MnFeS3 [P21/m] was studied in MACE-MPA-0 (machine-learned potential), where its volume equals 15.6 Å³/atom. Sr2Pt4GeSb3 [P-4m2] was studied in SevenNet-l3i5 (machine-learned potential), where its volume equals 23.2 Å³/atom. Within DFT (PBEsol), PbHgSeS [Pm] is found to have a volume of 27.6 Å³/atom. Within SevenNet-l3i5 (machine-learned potential), ScAl2Si2 [P-3m1] is found to have a volume of 18.7 Å³/atom. Within DFT (PBEsol), Zr4Ni8AlGaSb2 [C2/m] is found to have a volume of 14.9 Å³/atom. Within EAM (force field), Ta4W [I4/m] is found to have a volume of 17.5 Å³/atom. Within PET-OMat-S+D3(BJ) (machine-learned potential), BaCaTiSe4 [P21/m] is found to have a volume of 28.2 Å³/atom. Within EAM (force field), CoNiCu2 [C2/m] is found to have a volume of 11.5 Å³/atom. Within DFT (PBEsol), PbAgBi [Cmc21] is found to have a volume of 27.1 Å³/atom. Within PET-OMat-S (machine-learned potential), FePt2 [I41/amd] is found to have a volume of 13.9 Å³/atom. When CuI (F-43m) is measured, the volume is 29.08 Å³/atom (diffraction). Within PET-MAD-S 1.6 (machine-learned potential), gamma-CuI [F-43m] is found to have a volume of 27.2 Å³/atom. Ti3VCo4 [P4/mmm] was studied in DFT (PBEsol), where its volume equals 12.5 Å³/atom. Ta3C2 [R-3c] was studied in r2SCAN meta-GGA, where its volume equals 12.8 Å³/atom. ZnPbS2 [P4/mmm] was studied in DFT (PBEsol), where its volume equals 21.1 Å³/atom. Within rVV10, SiTe [R-3m] is found to have a volume of 26.8 Å³/atom. PdAl4Si [I41/amd] was studied in r2SCAN meta-GGA, where its volume equals 17.4 Å³/atom.